zircon-type TmPO$_{4}$ by r2SCAN meta-GGA -> ΔH$_{f}$ -3.3 eV per atom [observed: formation enthalpy -1965 kJ/mol (powder, 298.15 K, oxide-melt solution calorimetry)]
CsLaGeI6 (P312) by r2SCAN+rVV10 shifted to the HSE06 gap -> n$_{⊥c}$ (λ = 589 nm) 2.21, refractive index for 589 nm light polarised parallel to the c-axis 2.14
InSnSe3 (P-1) by r2SCAN+rVV10 -> resistivity–mean free path product along the worst axis 121 ×10⁻¹⁶ Ω m²
monoclinic PtF$_{4}$ (No. 13) by r2SCAN+rVV10 shifted to the HSE06 gap -> refractive index for 589 nm light polarised at an angle of 3° to the a-axis 1.74, n (E ∥ b, λ = 589 nm) 1.80, n(589 nm) nearly ⊥ ab 1.90
triclinic RuMo$_{2}$Te$_{4}$ (No. 2) by r2SCAN+rVV10 -> elastic modulus c$_{44}$ 13.7 GPa, elastic modulus c$_{55}$ 16.1 GPa, elastic modulus c$_{66}$ 18.2 GPa, elastic modulus c$_{14}$ 1.7 GPa, elastic modulus c$_{15}$ 1.1 GPa, elastic modulus c$_{16}$ -0.2 GPa
C8H10F3N3O3 (P-1) by r2SCAN+rVV10 -> average net Bader charge per C atom 0.95 e, average net Bader charge per H atom 0.21 e, average net Bader charge per O atom -1.23 e, average net Bader charge per N atom -1.34 e, average net Bader charge per F atom -0.68 e
orthorhombic AgMnO$_{2}$ (No. 63) by r2SCAN+U -> bulk modulus B 123 GPa
tetragonal RuPd$_{2}$Al$_{3}$ (No. 123) by r2SCAN meta-GGA -> Drude plasma frequency 5.74 eV, √⟨v_F²⟩ 8.26 ×10⁵ m/s, ρ·λ 12.8 ×10⁻¹⁶ Ω m², ħω_p,min 3.94 eV, largest intraband plasma frequency 6.45 eV, ρλ product along the best axis 10.0 ×10⁻¹⁶ Ω m²
tetragonal Ba$_{3}$LaIn$_{4}$ (No. 123) by r2SCAN meta-GGA -> magnetic moment 0.0 Bohr magnetons per atom
Ca9Y3Co4O24 (P1) by r2SCAN+U -> elastic modulus c$_{44}$ 63.9 GPa, elastic modulus c$_{55}$ 63.1 GPa, elastic modulus c$_{66}$ 65.1 GPa, elastic modulus c$_{14}$ -22.4 GPa, elastic modulus c$_{15}$ -6.4 GPa, elastic modulus c$_{16}$ -0.9 GPa
triclinic NaAg$_{2}$CuCl$_{6}$ (No. 1) by r2SCAN+U -> ΔH$_{f}$ -0.9 eV per atom
orthorhombic Ba$_{2}$CeMnS$_{5}$ (No. 36) by r2SCAN+rVV10 -> density of states effective mass for electrons 27 m0, conduction-band effective DOS at 300 K 3.5e+21 cm^-3, energy offset of the next same-spin conduction band 0.00 eV, hole effective mass 3.3 m0, DOS effective mass m*$_{DOS}$ (holes) 5.1 m0, effective density of states in the valence band at 300 K 2.9e+20 cm^-3